DFT results

Within AM05, H-type lanthanum pyrosilicate (+1.6% uniaxial strain along [010], other dimensions held) is found to have a theoretical E_gap of 4.70 eV.

In the lab, unstrained ZrSiO4 (I41/amd) shows a band gap of 7.1 eV (estimate from synchrotron-excited luminescence spectra). Within CAM-B3LYP, reidite (ZrSiO4) (I41/a) (-0.75% biaxial strain in the (110) plane) is found to have a theoretical E_gap of 9.41 eV.

LiIBr2 (No. 166) was studied in PBEsol+SOC, where its theoretical E_gap equals 0.48 eV.

CrPt3 (No. 194) was studied in DFT-LDA, where its theoretical E_gap equals 0.00 eV.

Within optB86b-vdW, Rb3TaTe4 (No. 217) is found to have a theoretical E_gap of 1.38 eV.

Li3CuBr6 (No. 146) was studied in DFT (PBEsol) (remark: doubtful: the gap is so narrow that the bands may be crossed or inverted), where its theoretical E_gap equals 0.06 eV.

C10H2Cl2O2S2 (No. 14) (at 4 GPa) was studied in vdW-DF-cx, where its theoretical E_gap equals 0.39 eV.

Within WC, Pb4MnSe2Te3 (No. 107) (-1.2% biaxial strain in the (001) plane) (remark: not the ground state) is found to have a theoretical E_gap of 0.24 eV.